V2Co in I4/mcm, no. 140 by r2SCAN-L -> calculated bandgap energy 0.00 eV
Cu8GaAl2 in P-1, no. 2, (1 0 0) slab, 10.6 Å thick by hybrid DFT (HSE06) -> calculated bandgap energy 0.00 eV
InS in R-3m, sheet, 2 layers by OFR2 -> calculated bandgap energy 1.48 eV; vs expt.: bulk InS (orthorhombic, Pnnm): band gap 1.9 eV
IrRhZnSn in F-43m, no. 216 by hybrid DFT (HSE06) -> calculated bandgap energy 0.00 eV
Ga5PAs2Sb2 in Cm, (010) surface, 6.1 Å film by hybrid DFT (HSE06) -> calculated bandgap energy 0.75 eV
MgRhCuSn in F-43m, no. 216, (1 1 0) slab, 4.4 Å thick by DFT (r2SCAN) -> calculated bandgap energy 0.00 eV
LaScZn2 in P4/mmm, no. 123, (1 1 0) slab, 9.7 Å thick by DFT (r2SCAN) -> calculated bandgap energy 0.00 eV
NbAsSe5 in P2_1/m, no. 11, 2D slab, 1 monolayer by DFT (r2SCAN) -> calculated bandgap energy 0.00 eV
VSn2S4Se2 in C2/m, no. 12, 2D slab, 1 monolayer by PBEsol+DMFT (remark: doubtful: the cells may differ in a second way, such as a distortion that only some of them made, so their differences needn't come from the stated change) -> calculated bandgap energy 0.00 eV
MgTe in Pmmn, no. 59, (0 1 0) slab, 7.0 Å thick by HISS+SOC -> calculated bandgap energy 3.17 eV; vs expt.: bulk MgTe (F-43m): band gap 3.5 eV (quoted in the Experimental column of Table 1)
RbAuBr4 in P21/c, (001) surface, 17.5 Å film by mBEEF -> calculated bandgap energy 1.88 eV
SnZnTe2 in P6_3mc, no. 186 by TM -> calculated bandgap energy 0.20 eV
Zr2Ge in I4/mcm by DFT (r2SCAN) -> calculated bandgap energy 0.00 eV
PtBiSe in P213 by HISS -> calculated bandgap energy 0.00 eV; vs expt.: PtBiSe (pyrite type): band gap 0 eV (a metal, no gap)
MgCdHg3Te5 in Imm2, no. 44, (0 1 0) slab, 9.2 Å thick by DFT-PBEsol -> calculated bandgap energy 0.95 eV
SrCaO6 in C2, no. 5 by DFT-PBEsol -> calculated bandgap energy 2.41 eV
Pt2Pd in I4/mmm, no. 139, (1 1 0) slab, 3.9 Å thick by DFT (LDA) -> calculated bandgap energy 0.00 eV
AgGaTe2 in I-42d by hybrid DFT (HSE06) -> calculated bandgap energy 1.19 eV; vs expt.: band gap 1.15 eV
MgHgS2 in Pna2_1, no. 33, (0 1 0) slab, 8.1 Å thick by hybrid DFT (HSE06) -> calculated bandgap energy 2.96 eV
La3Y2Au3 in Immm, (010) surface, 8.0 Å film by hybrid DFT (HSE06) -> calculated bandgap energy 0.00 eV
Rb2LiAlH6 in Fm-3m, no. 225, (1 1 0) slab, 11.3 Å thick by HISS -> calculated bandgap energy 3.66 eV
Ga3Al2Sb5 in C2, no. 5, (1 0 0) slab, 19.4 Å thick by hybrid DFT (HSE06) -> calculated bandgap energy 1.08 eV; vs expt.: Al0.4Ga0.6Sb (alloy, F-43m): band gap 1.16 eV (300 K, cast ingot, p-type 8.6e17 to 2.8e18 cm-3, optical)
MgCd2ZnTe4 in Cm, no. 8 by DFT-PBEsol -> calculated bandgap energy 0.97 eV
La4NiPt3Sn2 in Cm, no. 8 by PBEsol+DMFT -> calculated bandgap energy 0.00 eV
Sc7Co2Se2 in Imm2, (010) surface, 6.9 Å film by hybrid DFT (HSE06) -> calculated bandgap energy 0.00 eV
ZrTi2GeO8 in Cmm2, no. 35 by DFT (r2SCAN) -> calculated bandgap energy 2.08 eV
Mg6Sn5Bi in Immm by DFT (r2SCAN) -> calculated bandgap energy 0.00 eV
In4GaPSb4 in Cm, no. 8, (0 1 0) slab, 8.9 Å thick by BEEF-vdW -> calculated bandgap energy 0.85 eV
Mo2SeTe3 in P2/m, no. 10, 2D slab, 4-layer-thick film by DFT (LDA) -> calculated bandgap energy 0.65 eV
Hf3Co2Cu in P4/mmm, no. 123, (1 1 0) slab, 8.9 Å thick by hybrid DFT (HSE06) -> calculated bandgap energy 0.00 eV
Ba2Bi2S5 in C2/m, no. 12, (1 1 0) slab, 9.7 Å thick by HISS+SOC -> calculated bandgap energy 1.85 eV
PdIn2 in I4/mcm, no. 140, (1 0 0) slab, 13.1 Å thick by r2SCAN+D3(BJ) -> calculated bandgap energy 0.00 eV